DFT results

ordered Zr0.5Ti0.5Si (space group Pmc2_1)
functional: vdW-DF-cx
DOS near E_F (about ±0.2 eV): 0.303 states/eV per atom

TlAlSe2 (space group I4/mcm), (100) biaxial strain, ε_∥ = +2.25%, ε_⊥ = 0
functional: GW (G0W0 from PBE)
theoretical minimum direct band gap: 1.274 eV

Cd6Hg2S3Se5 (space group R3m)
functional: GGA-PBEsol
remark: doubtful
DOS near E_F (about ±0.4 eV): 0.229 states/eV per atom

Fe3Co5 (space group Amm2)
functional: SevenNet-l3i5 (machine-learned potential)
average volume per atom: 11.2 Å³ per atom

NaCu3O2 (space group R-3m), at 5 GPa
functional: GGA-PBEsol
remark: without LO-TO splitting
ω_max(Γ): 707 cm-1

TaHfC2 (space group P-6m2)
functional: PET-OMat-S (machine-learned potential)
E_form: -0.60 eV per atom

rocksalt gallium telluride (space group Fm-3m), pressurized to 4 GPa
functional: r2SCAN meta-GGA
DOS near E_F (about ±0.2 eV): 0.351 states/eV per atom

InGaPSb (space group P3m1), (0001) biaxial strain, ε_∥ = +1.6%, ε_⊥ = 0
functional: GGA-PBE
DOS near E_F (about ±0.2 eV): 0.161 states/eV per atom
Fermi velocity averaged over the Fermi surface: 3.334 10⁵ m/s
strain energy per atom: 4.463 meV atom⁻¹
half-trace of the in-plane stress tensor (compression negative): 1.580 GPa

SnPbGe2 (space group P-4m2)
functional: GGA-PBE
average volume per atom: 31.7 Å³ per atom

In5P4As (space group Imm2), +3% uniaxial strain along [010]
functional: PBE+D3
remark: doubtful: the gap is so narrow that the bands may be crossed or inverted
theoretical minimum direct band gap: 0.098 eV

RhCu (space group P-6m2)
functional: r2SCAN+rVV10
remark: doubtful
spin polarization ratio near the Fermi energy: -49.18 %

LuMn4Al8 (space group I4/mmm)
functional: GGA-PBEsol
unit-cell parameter a: 8.681 Å
lattice parameter c: 4.884 Å
calculated density: 5.508 g/cm^3
average nearest-neighbour interatomic distance: 2.553 Å
shortest Al–X distance (X in the first shell): 2.507 Å
maximum distance from Al to its first-shell neighbors: 3.134 Å

orthorhombic gadolinium scandate, biaxially strained by -1% in the (001) plane
functional: SevenNet-0 (machine-learned potential)
average volume per atom: 12.7 Å³ per atom
lab value: unstrained GdScO3 (Pnma): volume 12.47 Å³/atom (diffraction)

HfPtS4 (space group P2/m)
functional: PBE+D3(BJ)
remark: without LO-TO splitting
ω_max(Γ): 345 cm-1

face-centered cubic rhodium
functional: GGA-PBE
K_0: 263 GPa
lab value: bulk modulus 280.1 GPa (fcc)

CuSnAl2S5 (space group P3m1), at 4 GPa
functional: rev-vdW-DF2
volumetric strain: -6.168 %